Calculated properties

formula  symmetry  system  measured  functional  remark  heat of formation [eV per atom]
Hg5Se2Te3  Cm  -  -  GGA-PBE  -  -0.2
MoReS₃Se  P3m1  -  -  GGA-PBEsol  doubtful: it includes the strain energy of another functional's geometry  -0.6
TaSi₄C₅  R3m  -  -  PET-OMat-S (machine-learned potential)  -  -0.1
CdSn₃O₄  Pmm2  -  -  r2SCAN+rVV10  doubtful: it includes the strain energy of another functional's geometry  -1.3
MoP  F4̄3m  -  -  PET-OMat-S (machine-learned potential)  -  0.2
Pt₃SSe₅  P3m1  -  -  PET-OMAD-S (machine-learned potential)  doubtful: it includes the strain energy of another functional's geometry  -0.4
Zn₃Sn₅O₈  P4mm  -  -  PBE+D3  doubtful: it includes the strain energy of another functional's geometry  -1.2
AuGaSe₂  P4/nmm  -  -  PBE+D3(BJ)  -  -0.2
PdNi₃Ge₄  Pm  -  -  r²SCAN  doubtful: it includes the strain energy of another functional's geometry  -0.3
LuLaFe4  F-43m  -  -  GGA-PBEsol  -  0.0
CrMoN2  P-3m1  P-3m1 order with 62% unlike pairs  -  MACE-MPA-0 (machine-learned potential)  doubtful: the cells may differ in a second way, such as a distortion that only some of them made, so their differences needn't come from the stated change  -0.4
In₅P₂Sb₃  I4̄m2  -  -  GGA-PBE  -  -0.1
cubic CsPbF₃  Pm3̄m  -  -  GGA-PBEsol  -  -2.5
Ti₄AlN₃ MAX phase  -  -  -  GGA-PBE  doubtful: it includes the strain energy of another functional's geometry  -1.6
Sc₂YAlO₆  R3  -  -  MACE-MPA-0+D3(BJ) (machine-learned potential)  -  -3.6
NaBe₂Ge₂  P4/nmm  -  -  r²SCAN  -  0.0
AlGaN₂  Pmma  -  -  PET-OMAD-S (machine-learned potential)  doubtful: it includes the strain energy of another functional's geometry  -0.5
Fe₅Co₄Pd  P4/m  -  -  MACE-MPA-0 (machine-learned potential)  -  0.0
Cu₂CoSiTe₄  I4̄2m  -  -  r²SCAN  not the ground state; doubtful: it includes the strain energy of another functional's geometry  -0.1
A15 Nb3Sn  Pm-3n  -  NbSn0.3333 (alloy, Pm-3n): formation enthalpy = -21.59 kJ/mol (298 K, Knudsen effusion mass spectrometry at high temperature)  TPSS  doubtful: it includes the strain energy of another functional's geometry  -0.2
B4 MgS  -  starting from the wurtzite structure  MgS (Fm-3m): formation enthalpy = -346 kJ/mol (298.15 K)  rVV10  doubtful: it includes the strain energy of another functional's geometry  -1.6
GeBi3SbSe7  P3m1  -  -  rVV10  -  -0.3
BaSnNCl  R3m  -  -  PBE+D3(BJ)  -  -0.9
TiPtTe₄  P2/m  -  -  vdW-DF-C09  doubtful: it includes the strain energy of another functional's geometry  -0.4
TiSi₂O₆  C222  -  -  GGA-PBEsol  -  -2.9
TaW₂N₃  P3̄m1  -  -  GGA-PBE  doubtful: it includes the strain energy of another functional's geometry  -0.1
GeSiO₄  Cc  -  -  PBEsol+D3  doubtful: it includes the strain energy of another functional's geometry  -2.1
HfNbV₂O₈  C2/m  FM spin arrangement  -  GGA-PBE  -  -2.7
ZrMoS₄  P6̄m2  -  -  DFT-LDA  -  -1.2
Hf₂Ti₂TaN₅  R3m  -  -  TPSS  doubtful: it includes the strain energy of another functional's geometry  -1.6
Cd3SeTe2  P3m1  -  -  GGA-PBEsol  -  -0.4
LaNbS₄  Cm  -  -  DFT-LDA  doubtful: it includes the strain energy of another functional's geometry  -1.3